Calculated properties

Calculations on AlGa5PAs2Sb3 [Pm, #6] with PET-OMat-S (machine-learned potential) yield a formation energy of -0.2 eV per atom.
With MACE-MPA-0 (machine-learned potential), we obtain for Nb2Cr2CN [P21/m] a formation energy of -0.6 eV per atom.
Calculations on In2GaSb3 [Pm, #6] with DFT (PBEsol) yield a formation energy of -0.1 eV per atom.
With DFT (r2SCAN), we obtain for Zr3ScB2C4 [Amm2, #38] a formation energy of -0.8 eV per atom.
With DFT-LDA, we obtain for MgSn2PbO4 [I4mm, #107] a formation energy of -1.7 eV per atom.
Calculations on InGa5P5As [P3m1, #156] with DFT (PBEsol) (remark: doubtful: it includes the strain energy of another functional's geometry) yield a formation energy of -0.3 eV per atom.
Calculations on Ba2SrTi3O9 [Pm, #6] with MACE-MPA-0 (machine-learned potential) yield a formation energy of -3.3 eV per atom.
Calculations on Ta3Nb3CP5 [R32, #155] with DFT (PBE) yield a formation energy of -0.4 eV per atom.
Calculations on Zn5S2Se2Te [Imm2, #44] with optB88-vdW (remark: doubtful: it includes the strain energy of another functional's geometry) yield a formation energy of -0.7 eV per atom.
With DFT-LDA, we obtain for NaLiTaNbO6 [R3, #146] a formation energy of -3.0 eV per atom.
In the lab, NaNO2 (Imm2) shows a formation enthalpy of -359 kJ/mol, or -0.93 eV/atom (rhombic, 298 K). With DFT (PBEsol), we obtain for ferroelectric sodium nitrite (remark: doubtful: it includes the strain energy of another functional's geometry) a formation energy of -0.9 eV per atom.
As measured, CuCl (F-43m) has a formation enthalpy of -137.2 kJ/mol. With PBE+D3, we obtain for γ-copper monochloride (remark: doubtful: it includes the strain energy of another functional's geometry) a formation energy of -0.4 eV per atom.
With rVV10, we obtain for a sheet of α-stannous sulfide (1-layer slab) a formation energy of -0.5 eV per atom.
Calculations on Co2GaAl [P4/mmm, #123] with MACE-MPA-0 (machine-learned potential) yield a formation energy of -0.5 eV per atom.
Calculations on V2WMoS8 [Pmm2, #25] with vdW-DF-cx (remark: doubtful: it includes the strain energy of another functional's geometry) yield a formation energy of -1.0 eV per atom.
Calculations on CdCoC2O6 [R-3, #148] with DFT (r2SCAN) yield a formation energy of -1.5 eV per atom.
With DFT (PBE), we obtain for LaYGa2O6 [I-42m, #121] a formation energy of -2.6 eV per atom.
As measured, YOs2 (P63/mmc) has a formation enthalpy of -74.4 kJ/mol (powder, direct synthesis calorimetry at 1473 K). With DFT (r2SCAN), we obtain for C14 YOs2 a formation energy of -0.4 eV per atom.
Calculations on a sheet of MgSn3O4 [I4mm] (1 layer) with SevenNet-0+D3(BJ) (machine-learned potential) yield a formation energy of -1.5 eV per atom.
With optB86b-vdW, we obtain for Ru2CoPt4Ge2Si2 [P3m1] (remark: doubtful: it includes the strain energy of another functional's geometry) a formation energy of -0.2 eV per atom.
With DFT (PBEsol), we obtain for BaPt2S3 [P41212, #92] (remark: doubtful: it includes the strain energy of another functional's geometry) a formation energy of -1.1 eV per atom.
Calculations on K4Ta3NbS12 [R3m] with AM05 (remark: doubtful: it includes the strain energy of another functional's geometry) yield a formation energy of -1.0 eV per atom.
Calculations on WMoSi4 [C2/m, #12] with DFT (PBEsol) (remark: doubtful: it includes the strain energy of another functional's geometry) yield a formation energy of -0.5 eV per atom.
Calculations on Sc3In2N5 [C2/m, #12] with DFT (PBE) yield a formation energy of -1.0 eV per atom.
With PET-OMat-S (machine-learned potential), we obtain for WGeSi [P4/mmm, #123] a formation energy of -0.1 eV per atom.
With rSCAN, we obtain for Y2Sc2InN5 [R-3m, #166] (remark: doubtful: it includes the strain energy of another functional's geometry) a formation energy of -1.6 eV per atom.
With DFT (PBEsol), we obtain for palladium monoselenide (PdSe) [P63/mmc, #194] a formation energy of -0.3 eV per atom.
Calculations on In2GaP2As [Imm2, #44] with DFT (PBEsol) yield a formation energy of -0.2 eV per atom.
Calculations on RbSrCl3 [P4/mbm, #127] with PET-MAD-S 1.6 (machine-learned potential) yield a formation energy of -2.6 eV per atom.
With SevenNet-0 (machine-learned potential), we obtain for potassium metaplumbate (K2PbO3) [Cmcm, #63] a formation energy of -1.3 eV per atom.
With DFT-LDA, we obtain for Sn2S3Se [Cm] (remark: doubtful: it includes the strain energy of another functional's geometry) a formation energy of -0.5 eV per atom.
In experiments on MgCl2 (CdCl2 type, R-3m), the formation enthalpy is -642 kJ/mol, or -2.22 eV/atom. Calculations on β-anhydrous magnesium chloride with r²SCAN+rVV10 (remark: doubtful: it includes the strain energy of another functional's geometry) yield a formation energy of -2.2 eV per atom.